monoclinic strontium niobium oxide SrNb₂O₆ (No. 12); MACE-MPA-0+D3(BJ) (machine-learned potential); volume 14.9 Å³ per atom [measured: SrNb2O6 (P21/c): volume 13.18 Å³/atom (diffraction)]
tetragonal TiPtAg intermetallic (No. 129); DFT-HSE06; volume 16.3 Å³ per atom
monoclinic scandium telluride ScTe₂ (No. 12); DFT-r2SCAN; volume 27.5 Å³ per atom
orthorhombic As1 Bi1 Sr3 (No. 59); SevenNet-0 (machine-learned potential); volume 37.3 Å³ per atom
monoclinic rubidium yttrium bismuth sulfide Rb₂YBiS₄ (No. 10), under 4 GPa pressure; DFT-PBEsol; volume 25.2 Å³ per atom
ScHfRhZn (P4mm); optB88-vdW; volume 17.7 Å³ per atom
tetragonal Ag1 In2 P1 Se2 (No. 119), ε_biax = -0.5% in the (001) plane; optPBE-vdW; volume 28.4 Å³ per atom
monoclinic Ta₅Ni intermetallic (No. 12); DFT-r2SCAN; volume 16.9 Å³ per atom
tetragonal Y₃Co₂Ga intermetallic (No. 123); DFT-PBEsol; volume 19.3 Å³ per atom
tetragonal ZrPdAg₂ intermetallic (No. 139); SevenNet-l3i5 (machine-learned potential); volume 18.1 Å³ per atom
tetragonal ordered Mg₀.₇₅Zn₀.₂₅O (No. 129); DFT-HSE06; volume 9.4 Å³ per atom
cubic Nb₆AlBi intermetallic (No. 200); MACE-MPA-0 (machine-learned potential); volume 18.6 Å³ per atom
monoclinic NbW₄Mo intermetallic (No. 12), [010] axis strained uniaxially by +1.5%; DFT-r2SCAN; volume 16.2 Å³ per atom
CH5NO2 (Pc), at 4 GPa; DFT (LDA); volume 6.8 Å³ per atom
thortveitite-type Sc₂Si₂O₇; rigid-ion Morse (force field); volume 11.7 Å³ per atom [measured: volume 11.47 Å³/atom (diffraction)]
GaAl3P2Sb2 (P-4m2), -1% uniaxial strain along [001]; rev-vdW-DF2; volume 25.0 Å³ per atom